Calculated properties

CoNi7 [I4/mmm]; PET-OMat-S (machine-learned potential); elastic modulus C44: 131.8 GPa; Poisson's ratio νH in the Hill approximation: 0.293; polycrystalline longitudinal elastic wave velocity vl: 6.009 km s⁻¹; polycrystalline shear wave velocity: 3.250 km s⁻¹; Debye characteristic temperature from elastic data: 488.9 K
AuIn3P2Te2 [P-4m2, No. 115]; r2SCAN; elastic modulus C44: 29.06 GPa; Poisson's ratio νH in the Hill approximation: 0.330; polycrystalline longitudinal elastic wave velocity vl: 3.791 km s⁻¹; polycrystalline shear wave velocity: 1.909 km s⁻¹; Debye characteristic temperature from elastic data: 206.6 K
CoAg4Cu5 [P3m1, No. 156]; EAM (force field); elastic modulus C44: 27.53 GPa; Poisson's ratio νH in the Hill approximation: 0.376; polycrystalline longitudinal elastic wave velocity vl: 4.104 km s⁻¹; polycrystalline shear wave velocity: 1.832 km s⁻¹; Debye characteristic temperature from elastic data: 253.6 K
Nb2TiGeC4 [P3m1, No. 156], using the Nb2TiSiC4 cell parameters; MACE-MPA-0 (machine-learned potential); elastic modulus C44: 40.15 GPa; Poisson's ratio νH in the Hill approximation: 0.393; polycrystalline longitudinal elastic wave velocity vl: 6.414 km s⁻¹; polycrystalline shear wave velocity: 2.690 km s⁻¹; Debye characteristic temperature from elastic data: 385.5 K
Sc6TaO12 [R-3, No. 148]; SevenNet-l3i5 (machine-learned potential); elastic modulus C44: 61.48 GPa; Poisson's ratio νH in the Hill approximation: 0.334; polycrystalline longitudinal elastic wave velocity vl: 6.716 km s⁻¹; polycrystalline shear wave velocity: 3.354 km s⁻¹; Debye characteristic temperature from elastic data: 493.3 K
ScTiCu4 [P4/mmm, No. 123]; PET-OMat-S (machine-learned potential); elastic modulus C44: 66.61 GPa; Poisson's ratio νH in the Hill approximation: 0.321
SrAu3Sn [P4/nmm]; SevenNet-0 (machine-learned potential); elastic modulus C44: 14.08 GPa; Poisson's ratio νH in the Hill approximation: 0.410; polycrystalline longitudinal elastic wave velocity vl: 2.693 km s⁻¹; polycrystalline shear wave velocity: 1.053 km s⁻¹; Debye characteristic temperature from elastic data: 121.7 K
MgBi2O6 [P-421m, No. 113]; SevenNet-0 (machine-learned potential); elastic modulus C44: 36.00 GPa; Poisson's ratio νH in the Hill approximation: 0.325
PtCu6Al [P-6m2, No. 187]; PET-OMat-S (machine-learned potential); elastic modulus C44: 36.25 GPa; Poisson's ratio νH in the Hill approximation: 0.372; polycrystalline longitudinal elastic wave velocity vl: 4.497 km s⁻¹; polycrystalline shear wave velocity: 2.029 km s⁻¹; Debye characteristic temperature from elastic data: 291.9 K
BaAu2 [P6/mmm, No. 191], using the BaGe2 cell parameters; MACE-MPA-0 (machine-learned potential); elastic modulus C44: 13.15 GPa; Poisson's ratio νH in the Hill approximation: 0.423
Mn5Ni [P-62m, No. 189]; MEAM (force field); elastic modulus C44: 38.52 GPa; Poisson's ratio νH in the Hill approximation: 0.356; polycrystalline longitudinal elastic wave velocity vl: 5.158 km s⁻¹; polycrystalline shear wave velocity: 2.440 km s⁻¹; Debye characteristic temperature from elastic data: 354.7 K
Y2ScInO6 [R-3, No. 148]; SevenNet-l3i5+D3(BJ) (machine-learned potential); elastic modulus C44: 49.14 GPa; Poisson's ratio νH in the Hill approximation: 0.289; polycrystalline longitudinal elastic wave velocity vl: 6.230 km s⁻¹; polycrystalline shear wave velocity: 3.392 km s⁻¹; Debye characteristic temperature from elastic data: 471.6 K
Hg2Mg6S7Se [P3m1]; MACE-MPA-0 (machine-learned potential); elastic modulus C44: 15.56 GPa; Poisson's ratio νH in the Hill approximation: 0.355; polycrystalline longitudinal elastic wave velocity vl: 4.524 km s⁻¹; polycrystalline shear wave velocity: 2.143 km s⁻¹; Debye characteristic temperature from elastic data: 246.7 K
Gd2CoAl4Sn2 [I4/mmm, No. 139]; MACE-MPA-0 (machine-learned potential); elastic modulus C44: 37.67 GPa; Poisson's ratio νH in the Hill approximation: 0.248; polycrystalline longitudinal elastic wave velocity vl: 4.816 km s⁻¹; polycrystalline shear wave velocity: 2.787 km s⁻¹; Debye characteristic temperature from elastic data: 335.4 K
Mg6S2SeTe3 [P3m1, No. 156]; SevenNet-l3i5 (machine-learned potential); elastic modulus C44: 14.44 GPa; Poisson's ratio νH in the Hill approximation: 0.319; polycrystalline longitudinal elastic wave velocity vl: 4.380 km s⁻¹; polycrystalline shear wave velocity: 2.257 km s⁻¹; Debye characteristic temperature from elastic data: 244.5 K
Ta2W3C2N3 [P3m1, No. 156]; MACE-MPA-0 (machine-learned potential); elastic modulus C44: 76.04 GPa; Poisson's ratio νH in the Hill approximation: 0.339; polycrystalline longitudinal elastic wave velocity vl: 5.458 km s⁻¹; polycrystalline shear wave velocity: 2.694 km s⁻¹; Debye characteristic temperature from elastic data: 411.3 K
Cu12In3Sn [P4/mmm, No. 123]; SevenNet-l3i5 (machine-learned potential); elastic modulus C44: 28.45 GPa; Poisson's ratio νH in the Hill approximation: 0.396; polycrystalline longitudinal elastic wave velocity vl: 4.056 km s⁻¹; polycrystalline shear wave velocity: 1.682 km s⁻¹; Debye characteristic temperature from elastic data: 232.9 K
MgTaRuCu [F-43m, No. 216]; r2SCAN; elastic modulus C44: 84.81 GPa; Poisson's ratio νH in the Hill approximation: 0.356; polycrystalline longitudinal elastic wave velocity vl: 4.913 km s⁻¹; polycrystalline shear wave velocity: 2.324 km s⁻¹; Debye characteristic temperature from elastic data: 315.7 K
NiWSb2 [P63/mmc, No. 194]; PET-OMat-S (machine-learned potential); elastic modulus C44: 83.87 GPa; Poisson's ratio νH in the Hill approximation: 0.332; polycrystalline longitudinal elastic wave velocity vl: 4.151 km s⁻¹; polycrystalline shear wave velocity: 2.081 km s⁻¹; Debye characteristic temperature from elastic data: 260.6 K
Rb2KNF6 [Fm-3m, No. 225]; LDA; elastic modulus C44: 13.60 GPa; Poisson's ratio νH in the Hill approximation: 0.317; polycrystalline longitudinal elastic wave velocity vl: 4.714 km s⁻¹; polycrystalline shear wave velocity: 2.439 km s⁻¹; Debye characteristic temperature from elastic data: 332.5 K
IrCu5 [R32, No. 155]; PET-OMat-S (machine-learned potential); elastic modulus C44: 42.06 GPa; Poisson's ratio νH in the Hill approximation: 0.356; polycrystalline longitudinal elastic wave velocity vl: 4.612 km s⁻¹; polycrystalline shear wave velocity: 2.182 km s⁻¹; Debye characteristic temperature from elastic data: 315.5 K
TaW2Re4 [I4mm]; PET-MAD-S 1.6 (machine-learned potential); elastic modulus C44: 115.9 GPa; Poisson's ratio νH in the Hill approximation: 0.336; polycrystalline longitudinal elastic wave velocity vl: 4.253 km s⁻¹; polycrystalline shear wave velocity: 2.112 km s⁻¹; Debye characteristic temperature from elastic data: 283.4 K
Ta2Pt [I4/mcm, No. 140]; EAM (force field); elastic modulus C44: 66.35 GPa; Poisson's ratio νH in the Hill approximation: 0.361; polycrystalline longitudinal elastic wave velocity vl: 3.980 km s⁻¹; polycrystalline shear wave velocity: 1.855 km s⁻¹; Debye characteristic temperature from elastic data: 238.2 K
CoPt2In3 [P-3m1, No. 164]; r2SCAN (remark: doubtful: the cell is unstable against strain in DFT); elastic modulus C44: 21.48 GPa; Poisson's ratio νH in the Hill approximation: 0.407; polycrystalline longitudinal elastic wave velocity vl: 3.574 km s⁻¹; polycrystalline shear wave velocity: 1.413 km s⁻¹; Debye characteristic temperature from elastic data: 184.1 K
Nb8Re [I4/mmm]; GFN1-xTB (tight binding); elastic modulus C44: 54.73 GPa; Poisson's ratio νH in the Hill approximation: 0.309; polycrystalline longitudinal elastic wave velocity vl: 4.189 km s⁻¹; polycrystalline shear wave velocity: 2.203 km s⁻¹; Debye characteristic temperature from elastic data: 277.8 K
BaPdAgGa [R3m, No. 160]; SevenNet-0 (machine-learned potential); elastic modulus C44: 13.05 GPa; Poisson's ratio νH in the Hill approximation: 0.348; polycrystalline longitudinal elastic wave velocity vl: 3.188 km s⁻¹; polycrystalline shear wave velocity: 1.539 km s⁻¹; Debye characteristic temperature from elastic data: 174.6 K
Hg2ZnSe2Te [I-4m2, No. 119]; SevenNet-0 (machine-learned potential); elastic modulus C44: 14.29 GPa; Poisson's ratio νH in the Hill approximation: 0.376; polycrystalline longitudinal elastic wave velocity vl: 2.878 km s⁻¹; polycrystalline shear wave velocity: 1.282 km s⁻¹; Debye characteristic temperature from elastic data: 138.4 K
CaAg [Pm-3m, No. 221]; HSE06; elastic modulus C44: 16.46 GPa; Poisson's ratio νH in the Hill approximation: 0.307; polycrystalline longitudinal elastic wave velocity vl: 3.400 km s⁻¹; polycrystalline shear wave velocity: 1.793 km s⁻¹; Debye characteristic temperature from elastic data: 200.2 K
kesterite Cu2ZnGeS4; PET-MAD-S 1.6 (machine-learned potential); elastic modulus C44: 45.80 GPa; Poisson's ratio νH in the Hill approximation: 0.314; polycrystalline longitudinal elastic wave velocity vl: 5.190 km s⁻¹; polycrystalline shear wave velocity: 2.704 km s⁻¹; Debye characteristic temperature from elastic data: 340.2 K; vs experiment: Cu2ZnGeS4 (I-42m): Debye temperature 340 K (polycrystal, from elastic constants, from ultrasonic pulse-echo speeds of sound)
ZnSe [R3m, No. 160]; Stillinger-Weber (force field); elastic modulus C44: 25.09 GPa; Poisson's ratio νH in the Hill approximation: 0.311; polycrystalline longitudinal elastic wave velocity vl: 4.332 km s⁻¹; polycrystalline shear wave velocity: 2.268 km s⁻¹; Debye characteristic temperature from elastic data: 266.4 K; vs experiment: ZnSe (F-43m): Poisson's ratio 0.28 (polycrystal, CVD), longitudinal speed of sound 4.37 km/s, transverse speed of sound 2.46 km/s; ZnSe (cubic, F-43m): Debye temperature 273 K (300 K)
Rh4Ni5 [I4/mmm, No. 139]; PET-OMat-S (machine-learned potential); elastic modulus C44: 137.4 GPa; Poisson's ratio νH in the Hill approximation: 0.291; polycrystalline longitudinal elastic wave velocity vl: 5.645 km s⁻¹; polycrystalline shear wave velocity: 3.067 km s⁻¹; Debye characteristic temperature from elastic data: 440.6 K
FeCo3Au3 [R3m, No. 160]; EAM (force field); elastic modulus C44: 44.74 GPa; Poisson's ratio νH in the Hill approximation: 0.371; polycrystalline longitudinal elastic wave velocity vl: 4.034 km s⁻¹; polycrystalline shear wave velocity: 1.829 km s⁻¹; Debye characteristic temperature from elastic data: 255.9 K